Calculated properties

At the PET-OMAD-S (machine-learned potential) level, PbSi3Ge4 (Pmm2) shows a shear modulus (Hill average) of 32.49 GPa, a Young's modulus (Hill average) of 83.43 GPa, a Poisson's ratio (Hill average) of 0.284, a longitudinal speed of sound in a polycrystal of 4.562 km/s, a transverse speed of sound in a polycrystal of 2.506 km/s and an elastic Debye temperature of 291.0 K.
According to GGA-PBE, Al2O3 (alumina) (R3m) (+0.75% uniaxial deformation along [11-20]) has a volume of 9.3 Å³ per atom. Experiment gives unstrained Al2O3 (R-3c) a volume of 8.47 Å³/atom (diffraction).